* cubic SrHfF$_{6}$ (space group Fm$\bar{3}$m): DFT-PBEsol Poisson's ratio (Hill average) 0.332
* MnCd3O4 (space group Pmmm): DFT-r2SCAN (remark: not the ground state) volume 12.5 Å³ per atom
* cubic CsRbKSb (space group F$\bar{4}$3m): DFT-PBEsol lowest optical phonon at the zone centre (negative if imaginary) 47.78 cm⁻¹, birefringence (extraordinary less ordinary index) 0.000
* monoclinic Ca$_{2}$MgSe$_{3}$ (space group Cc): r2SCAN+rVV10 (remark: doubtful: it includes the strain energy of another functional's geometry) energy of mixing from MgSe and CaSe in the F-43m structure 17.04 meV/atom
* monoclinic Mg$_{4}$BrClI$_{6}$ (space group Cm): r2SCAN+D3(BJ)-ATM computed band gap 4.14 eV
* tetragonal NbNiGe (space group P4/nmm): DFT-PBEsol resistivity times mean free path, ρλ (in the basal plane) 17.00 10⁻¹⁶ Ω m², resistivity times mean free path, ρλ (along c) 7.363 10⁻¹⁶ Ω m², Poisson's ratio (Hill average) 0.320, longitudinal speed of sound in a polycrystal 5.983 km/s, transverse speed of sound in a polycrystal 3.081 km/s, elastic Debye temperature 425.8 K
* orthorhombic LaTaN$_{2}$O (space group Pmc2$_{1}$): WC computed smallest direct gap 1.377 eV; vs expt.: LaTaN2O (alloy, Imma): band gap = 2.0 eV (optical measurement)
* tetragonal Y$_{2}$SiTe (space group P4/mmm): DFT-PBEsol (remark: without LO-TO splitting) highest zone-center phonon 240 cm⁻¹
* rhombohedral Lu$_{5}$N$_{4}$ (space group R$\bar{3}$m): HSE06+D3(BJ) formation energy -1.82 eV per atom
* cubic CoPdAs (space group F$\bar{4}$3m): DFT-PBEsol density of states within about 0.2 eV of the Fermi level 0.816 states/eV per atom, mean Fermi velocity 3.089 10⁵ m/s, shear modulus (Hill average) 17.56 GPa, Young's modulus (Hill average) 51.00 GPa, elastic constant C11 180.9 GPa, elastic constant C12 175.2 GPa
* RhSn (space group P63/mmc): PET-OMat-S (machine-learned potential) lowest optical phonon at the zone centre (negative if imaginary) 135.9 cm⁻¹
* rhombohedral BaNi$_{2}$Cd (space group R$\bar{3}$m): r2SCAN+rVV10 density of states within about 0.2 eV of the Fermi level 0.636 states/eV per atom, mean Fermi velocity 4.770 10⁵ m/s
* ZrTiSnS6 (space group P3m1), +2% uniaxial strain along [11-20]: HSE06+D3(BJ) volume 20.6 Å³ per atom
* trigonal Mg$_{6}$Ir$_{2}$Au (space group P$\bar{3}$m1): DFT-PBEsol lowest optical phonon at the zone centre (negative if imaginary) 47.20 cm⁻¹, resistivity from phonons at 300 K (in the basal plane) 17.16 μΩ cm, resistivity from phonons at 300 K (along c) 24.94 μΩ cm, electron-phonon coupling constant λ 0.486, electrons' mean free path at 300 K 10.55 nm
* tetragonal TiTaZn$_{2}$ (space group P4/mmm): MACE-MPA-0 (machine-learned potential) shear modulus (Hill average) 59.58 GPa, Young's modulus (Hill average) 157.0 GPa, elastic constant C11 220.8 GPa, elastic constant C12 106.1 GPa, elastic constant C13 118.1 GPa, elastic constant C33 170.3 GPa
* monoclinic Cd$_{2}$Si$_{2}$PSb$_{3}$ (space group C2): HISS+SOC electron effective mass 0.17 electron masses
* trigonal NaScS$_{2}$ (space group P$\bar{3}$m1): WC+SOC hole mass (harmonic mean over directions) 0.494 m_e
* trigonal CuAu$_{2}$AgIn (space group P3m1): DFT-HSE06 density of states within about 0.2 eV of the Fermi level 0.228 states/eV per atom
* In3AlNSb3 (space group Amm2): DFT-PBEsol (remark: without LO-TO splitting) highest zone-center phonon 441 cm⁻¹
* rhombohedral MgTiN$_{2}$ (space group R$\bar{3}$m), 1.5 GPa: PET-OMAD-S+D3(BJ) (machine-learned potential) volume 9.4 Å³ per atom
* orthorhombic Ca$_{2}$Fe$_{4}$B$_{4}$ON (space group Cmmm): PET-OMat-S (machine-learned potential) (remark: without LO-TO splitting) highest zone-center phonon 1287 cm⁻¹
* MgLaZnIn (space group F-43m): MACE-MPA-0 (machine-learned potential) (remark: without LO-TO splitting) highest zone-center phonon 174 cm⁻¹
* tetragonal La$_{2}$CdAl$_{7}$ (space group P4mm): HISS volume 21.5 Å³ per atom
* orthorhombic SnGe$_{2}$Pb$_{2}$ (space group Imm2): DFT (LDA) volume 29.9 Å³ per atom